digallium trisulfide [R-3, no. 148] by DFT-HSE06 -> volume 18.7 Å³/atom [observed: Ga2S3 (Cc): volume 21.34 Å³/atom (294 K, diffraction)]
Cu2 Hf1 Ir1 [P4/mmm, no. 123] by vdW-DF3-opt2 -> N(E) within ~0.2 eV of E_F 0.758 states/eV per atom, Fermi-surface average of v_F 3.430 10⁵ m/s
Hf2 O9 Pb3 Zr1 [P3m1, no. 156] by MACE-MPA-0 (machine-learned potential) -> compression modulus 130 GPa
Cr1 Mn2 Pt1 [P4/mmm, no. 123] by TM (remark: doubtful) -> N(E) within ~0.2 eV of E_F 0.481 states/eV per atom, Fermi-surface average of v_F 3.978 10⁵ m/s, degree of spin polarisation around E_F -60.01 %, largest on-site spin moment 3.261 Bohr magnetons
ordered InSe0.5S0.5 [Cm, no. 8] by RPA@r2SCAN -> E_f -0.66 eV/atom
Al1 Fe1 O6 Sr2 [Fm-3m, no. 225] by WC (remark: not the ground state) -> largest on-site spin moment 2.053 Bohr magnetons
Hf1 Ni2 Pt4 Zr1 [I4/mmm, no. 139] by DFT-PBEsol -> calculated band gap E_g 0.00 eV
Al3 Ru4 Ta1 [P4/mmm, no. 123] by DFT-r2SCAN -> phonon-limited basal-plane resistivity at 300 K 10.96 uOhm cm, c-axis electron-phonon resistivity at 300 K 11.19 uOhm cm, λ_e-ph 0.226, mean free path of electrons at 300 K 13.13 nm
CdZn3SeS2Te [Cm] by r2SCANh -> ΔE_mix vs. Cm CdZn3S3Te and Cm CdZn3Se3Te 5.729 meV/atom
InFeBr6 [P-1] by MS1 -> net spin moment 0.00 μ_B/atom
Cu4 Hg1 [I4/m, no. 87], +2% [110] uniaxial strain by SG4 -> volume 13.2 Å³/atom
Ca3 S2 Te1 [P-3m1, no. 164] by PBEsol+D3(BJ) -> E_f -2.12 eV/atom
In2 Nb1 O8 Ta1 [P2, no. 3], +0.75% (010) biaxial strain by DFT-r2SCAN -> volume 12.2 Å³/atom
O4 Se3 Y4 [Amm2, no. 38] by DFT-r2SCAN (remark: doubtful: the k-mesh, or the interpolation on it, may be too coarse) -> calculated minimum direct energy gap 1.389 eV
Hf1 O4 Sn1 [P21/m, no. 11] by PET-MAD-S 1.6 (machine-learned potential) -> volume 20.3 Å³/atom
Ti2TaC3 [P-3m1] by DFT-HSE06 -> E_f -0.98 eV/atom